Computed values

PBE gives orthorhombic barium europium gadolinium oxide (BaEuGd2O5) (Cmcm) a maximum magnetic moment on an individual atom of 6.72 μ_B, a saturation magnetisation μ_0M_s of 0.54 T, a spin polarization ratio at the Fermi energy (absolute value) of 88 % and an energy change from FM to the most stable non-FM ordering of -18 meV per magnetic atom.

r2SCAN+U predicts that orthorhombic CrOF (Pca2_1) has a maximum magnetic moment on an individual atom of 2.33 μ_B, a saturation magnetisation μ_0M_s of 0.00 T and an energy change from FM to the most stable non-FM ordering of -4 meV per magnetic atom.

PBE gives Cu4FeS5 (P2) a maximum magnetic moment on an individual atom of 2.56 μ_B, a saturation magnetisation μ_0M_s of 0.00 T, a spin polarization ratio at the Fermi energy (absolute value) of 0.0 % and an energy change from FM to the most stable non-FM ordering of -38 meV per magnetic atom.

HSE06 predicts that orthorhombic cesium cobalt oxide (Cs2CoO3) (Cmcm) has a maximum magnetic moment on an individual atom of 2.96 μ_B, a saturation magnetisation μ_0M_s of 0.00 T and an energy change from FM to the most stable non-FM ordering of -236 meV per magnetic atom.

r2SCAN predicts that monoclinic lithium gadolinium oxide (LiGdO2) (P2_1/c) has a maximum magnetic moment on an individual atom of 6.83 μ_B, a saturation magnetisation μ_0M_s of 0.00 T and an energy change from FM to the most stable non-FM ordering of -5.2 meV per magnetic atom.

r2SCAN gives tetragonal Mn2Ni2SbAs (P-4m2) a maximum magnetic moment on an individual atom of 3.87 μ_B, a saturation magnetisation μ_0M_s of 0.99 T, a spin polarization ratio at the Fermi energy (absolute value) of 67 % and an energy change from FM to the most stable non-FM ordering of 165 meV per magnetic atom.

r2SCAN+U predicts that monoclinic calcium manganese oxide (Ca5MnO6) (C2/m) has a maximum magnetic moment on an individual atom of 4.36 μ_B, a saturation magnetisation μ_0M_s of 0.00 T and an energy change from FM to the most stable non-FM ordering of -2 meV per magnetic atom.

r2SCAN+rVV10 gives trigonal cesium lithium chromium iodide (Cs2LiCrI6) (P-3m1) a maximum magnetic moment on an individual atom of 3.08 μ_B, a saturation magnetisation μ_0M_s of 0.00 T and an energy change from FM to the most stable non-FM ordering of -4 meV per magnetic atom.

r2SCAN gives Mn3FeSb4 (P-3m1) a maximum magnetic moment on an individual atom of 3.92 μ_B, a saturation magnetisation μ_0M_s of 0.97 T, a spin polarization ratio at the Fermi energy (absolute value) of 40 % and an energy change from FM to the most stable non-FM ordering of 47 meV per magnetic atom.

PBE predicts that rhombohedral Ac-Co compound Ac2Co17 (R-3m) has a maximum magnetic moment on an individual atom of 1.73 μ_B, a saturation magnetisation μ_0M_s of 1.16 T, a spin polarization ratio at the Fermi energy (absolute value) of 75 % and an energy change from FM to the most stable non-FM ordering of 224 meV per magnetic atom.

r2SCAN gives orthorhombic lithium chromium oxide (LiCrO4) (Cmcm) a maximum magnetic moment on an individual atom of 0.45 μ_B, a saturation magnetisation μ_0M_s of 0.15 T and an energy change from FM to the most stable non-FM ordering of 2 meV per magnetic atom.

r2SCAN predicts that tetragonal iron iridium phosphide (Fe2IrP) (I-4) has a maximum magnetic moment on an individual atom of 2.73 μ_B, a saturation magnetisation μ_0M_s of 1.27 T, a spin polarization ratio at the Fermi energy (absolute value) of 38 % and an energy change from FM to the most stable non-FM ordering of 79 meV per magnetic atom.

r2SCAN gives orthorhombic cesium uranium fluoride (CsUF4) (Pnma) (remark: the magnetic order is undecided) a maximum magnetic moment on an individual atom of 2.46 μ_B and a saturation magnetisation μ_0M_s of 0.32 T.

r2SCAN gives trigonal KCr5O2N4 (P-3m1) (remark: the magnetic order is undecided) a maximum magnetic moment on an individual atom of 2.40 μ_B, a saturation magnetisation μ_0M_s of 0.29 T and an energy change from FM to the most stable non-FM ordering of -204 meV per magnetic atom.

r2SCAN predicts that monoclinic manganese palladium boride (Mn3PdB4) (Pm) has a maximum magnetic moment on an individual atom of 2.73 μ_B, a saturation magnetisation μ_0M_s of 0.00 T, a spin polarization ratio at the Fermi energy (absolute value) of 0.0 % and an energy change from FM to the most stable non-FM ordering of -10 meV per magnetic atom.

r2SCAN+U gives monoclinic sodium iron fluoride (NaFe2F6) (P2) a maximum magnetic moment on an individual atom of 4.05 μ_B, a saturation magnetisation μ_0M_s of 0.00 T and an energy change from FM to the most stable non-FM ordering of -24 meV per magnetic atom.

r2SCAN predicts that orthorhombic cesium lithium chromium telluride (Cs2Li3CrTe4) (Ibam) has a maximum magnetic moment on an individual atom of 3.36 μ_B, a saturation magnetisation μ_0M_s of 0.11 T, a spin polarization ratio at the Fermi energy (absolute value) of 97 % and an energy change from FM to the most stable non-FM ordering of 6 meV per magnetic atom.

r2SCAN+U predicts that orthorhombic lithium manganese fluoride (Li2MnF4) (Imma) has a maximum magnetic moment on an individual atom of 4.21 μ_B, a saturation magnetisation μ_0M_s of 0.00 T and an energy change from FM to the most stable non-FM ordering of -1 meV per magnetic atom.

r2SCAN+rVV10 predicts that monoclinic silver mercury chloride (AgHgCl4) (P2_1/c) (remark: the magnetic order is undecided) has a maximum magnetic moment on an individual atom of 0.17 μ_B, a saturation magnetisation μ_0M_s of 0.00 T, a spin polarization ratio at the Fermi energy (absolute value) of 0.0 % and an energy change from FM to the most stable non-FM ordering of -3 meV per magnetic atom.

r2SCAN gives Cr2CoB2 (Immm) a maximum magnetic moment on an individual atom of 1.34 μ_B, a saturation magnetisation μ_0M_s of 0.00 T, a spin polarization ratio at the Fermi energy (absolute value) of 0.0 % and an energy change from FM to the most stable non-FM ordering of -44 meV per magnetic atom.

r2SCAN gives CuMnO2 (C2/m) a maximum magnetic moment on an individual atom of 3.26 μ_B, a saturation magnetisation μ_0M_s of 0.00 T and an energy change from FM to the most stable non-FM ordering of -49.3 meV per magnetic atom. As measured, it has an ordered moment of 3.03 μB (for Mn, roughly, at 4 K, by neutron diffraction, on a powder).

r2SCAN predicts that orthorhombic Li-Ni-Rh compound LiNiRh2 (Imm2) has a maximum magnetic moment on an individual atom of 0.71 μ_B, a saturation magnetisation μ_0M_s of 0.00 T, a spin polarization ratio at the Fermi energy (absolute value) of 0.0 % and an energy change from FM to the most stable non-FM ordering of -14 meV per magnetic atom.

r2SCAN predicts that Gd5Ru2O12 (C2/m) has a maximum magnetic moment on an individual atom of 6.87 μ_B and a saturation magnetisation μ_0M_s of 0.00 T.

r2SCAN+U predicts that monoclinic cesium nickel oxide (Cs2NiO3) (C2/c) has a maximum magnetic moment on an individual atom of 1.22 μ_B, a saturation magnetisation μ_0M_s of 0.00 T and an energy change from FM to the most stable non-FM ordering of -36 meV per magnetic atom.